Calculated properties

Pt2B (P63/mmc)
functional: DFT-r2SCAN
lattice constant a: 2.931 Å
lattice constant c: 10.32 Å
density: 17.35 g/cm³
mean distance to the nearest neighbour: 2.184 Å
mean distance from Pt to its 3 nearest neighbours: 2.184 Å

PtSn4-type IrSn4
functional: DFT-PBEsol
lattice constant a: 6.312 Å
lattice constant b: 11.46 Å
lattice constant c: 6.254 Å
density: 9.794 g/cm³
mean distance to the nearest neighbour: 2.739 Å
mean distance from Sn to its 9 nearest neighbours: 3.100 Å

PdTe2 (P-3m1)
functional: r2SCAN+D3(BJ)
lattice constant a: 4.047 Å
lattice constant c: 5.149 Å
density: 8.223 g/cm³
mean distance to the nearest neighbour: 2.710 Å
mean distance from Te to its 3 nearest neighbours: 2.710 Å
experimental value: a = 4.036, c = 5.128 Å (CdI2 type), density 8.3 g/cm³ (Cd(OH)2 (C6) type, single crystal, X-ray density)

Cu3Sn (P63/mmc)
functional: DFT-r2SCAN
lattice constant a: 5.542 Å
lattice constant c: 4.241 Å
density: 9.105 g/cm³
mean distance to the nearest neighbour: 2.612 Å
mean distance from Sn to its 12 nearest neighbours: 2.750 Å
experimental value: Cu3Sn (orthorhombic Cu3Ti type, Pmmn): density 8.9 g/cm³

Cu3Li (Pm-3m)
functional: DFT-r2SCAN
lattice constant a: 3.592 Å
density: 7.077 g/cm³
mean distance to the nearest neighbour: 2.540 Å
mean distance from Cu to its 12 nearest neighbours: 2.540 Å

boron monoselenide, sheet, two layers, turned 180°, Se over Se
functional: HSE06+D3
lattice constant a: 3.218 Å
mean distance to the nearest neighbour: 1.894 Å
height between the outermost atoms: 11.28 Å
spacing of the two layers' centres: 7.712 Å

TaRu2In (Fm-3m)
functional: DFT-r2SCAN
lattice constant a: 6.329 Å
density: 13.04 g/cm³
mean distance to the nearest neighbour: 2.741 Å
mean distance from Ta to its 8 nearest neighbours: 2.741 Å

V2Rh (C2/m)
functional: DFT-r2SCAN
lattice constant a: 9.496 Å
lattice constant b: 2.983 Å
lattice constant c: 5.974 Å
density: 8.472 g/cm³
mean distance to the nearest neighbour: 2.517 Å
β of the conventional cell: 108.4 °

CdZn2Bi2 (P-3m1)
functional: DFT-r2SCAN
lattice constant a: 4.406 Å
lattice constant c: 7.743 Å
density: 8.435 g/cm³
mean distance to the nearest neighbour: 2.866 Å
mean distance from Bi to its 7 nearest neighbours: 2.963 Å

cubic BaZrO3 (Pm-3m)
functional: DFT-r2SCAN
lattice constant a: 4.206 Å
density: 6.171 g/cm³
mean distance to the nearest neighbour: 2.277 Å
mean distance from Zr to its 6 nearest neighbours: 2.103 Å
experimental value: a = 4.195 Å (cubic perovskite, powder, XRD Rietveld refinement), density 6.24 g/cm³ (cubic perovskite)

α-cristobalite germanium(IV) oxide
functional: DFT-r2SCAN
lattice constant a: 4.981 Å
lattice constant c: 7.101 Å
density: 3.944 g/cm³
mean distance to the nearest neighbour: 1.749 Å
mean distance from Ge to its 4 nearest neighbours: 1.749 Å
experimental value: a = 4.99, c = 7.06 Å (α-cristobalite type); GeO2 (amorphous): density 3.655 g/cm³ (initial bulk density of shock-wave sample)

Ta2VFe (P4/mmm)
functional: DFT-PBEsol
lattice constant a: 3.064 Å
lattice constant c: 6.173 Å
density: 13.43 g/cm³
mean distance to the nearest neighbour: 2.650 Å
mean distance from Fe to its 8 nearest neighbours: 2.641 Å

BaAgBi (P63/mmc)
functional: DFT-PBEsol
lattice constant a: 4.921 Å
lattice constant c: 9.122 Å
density: 7.883 g/cm³
mean distance to the nearest neighbour: 3.109 Å
mean distance from Bi to its 3 nearest neighbours: 2.841 Å
experimental value: a = 4.942, c = 9.125 Å (293 K, diffraction)

LaPtGe2 (Cmcm)
functional: DFT-r2SCAN
lattice constant a: 4.417 Å
lattice constant b: 17.30 Å
lattice constant c: 4.432 Å
density: 9.404 g/cm³
mean distance to the nearest neighbour: 2.692 Å
mean distance from Pt to its 5 nearest neighbours: 2.518 Å
experimental value: a = 4.377, b = 17.186, c = 4.394 Å (X-ray diffraction, on the paper's own axes)

CsSrSb (P4/nmm)
functional: DFT-HSE06
lattice constant a: 5.723 Å
lattice constant c: 8.874 Å
density: 3.911 g/cm³
mean distance to the nearest neighbour: 3.515 Å
mean distance from Sr to its 4 nearest neighbours: 3.335 Å

In2SeS, sheet, two layers, parallel, S over a hollow
functional: r2SCAN+D3(BJ)
lattice constant a: 3.942 Å
mean distance to the nearest neighbour: 2.583 Å
height between the outermost atoms: 13.55 Å
spacing of the two layers' centres: 8.319 Å

Hf2RhAu3 (P4mm)
functional: DFT-r2SCAN
lattice constant a: 3.497 Å
lattice constant c: 8.682 Å
density: 16.44 g/cm³
mean distance to the nearest neighbour: 2.816 Å
mean distance from Hf to its 10 nearest neighbours: 2.866 Å

Fe3Ge (Fm-3m)
functional: DFT-PBEsol
lattice constant a: 5.636 Å
density: 8.913 g/cm³
mean distance to the nearest neighbour: 2.440 Å
mean distance from Fe to its 8 nearest neighbours: 2.440 Å
experimental value: Fe3Ge (Fm-3m): a = 5.77 Å (nanostructure, HAADF-STEM)

Pb2CdSnSe4 (P2/m)
functional: DFT-r2SCAN
lattice constant a: 7.348 Å
lattice constant b: 4.248 Å
lattice constant c: 7.395 Å
density: 7.334 g/cm³
mean distance to the nearest neighbour: 2.960 Å
β of the conventional cell: 109.5 °

titanium(II) selenide (P-6m2)
functional: DFT-r2SCAN
lattice constant a: 3.420 Å
lattice constant c: 3.383 Å
density: 6.144 g/cm³
mean distance to the nearest neighbour: 2.600 Å
mean distance from Se to its 6 nearest neighbours: 2.600 Å

TaIrRhZn (I-4m2)
functional: DFT-r2SCAN
lattice constant a: 4.110 Å
lattice constant c: 6.977 Å
density: 15.26 g/cm³
mean distance to the nearest neighbour: 2.695 Å
mean distance from Ta to its 12 nearest neighbours: 2.766 Å

3R-niobium(IV) selenide
functional: r2SCAN+D3(BJ)
lattice constant a: 3.458 Å
lattice constant c: 19.15 Å
density: 6.299 g/cm³
mean distance to the nearest neighbour: 2.597 Å
mean distance from Se to its 3 nearest neighbours: 2.598 Å
experimental value: a = 3.45, c = 18.88 Å (3R, phase reported at Nb excess x about 0.11); NbSe2 (P63/mmc): density 6.3 g/cm³

LaYMgAl (P4mm)
functional: DFT-r2SCAN
lattice constant a: 3.757 Å
lattice constant c: 7.784 Å
density: 4.218 g/cm³
mean distance to the nearest neighbour: 3.211 Å
mean distance from Al to its 13 nearest neighbours: 3.413 Å

RbScS2 (R3m)
functional: DFT-HSE06
lattice constant a: 3.838 Å
lattice constant c: 22.95 Å
density: 3.311 g/cm³
mean distance to the nearest neighbour: 2.778 Å
mean distance from S to its 3 nearest neighbours: 2.618 Å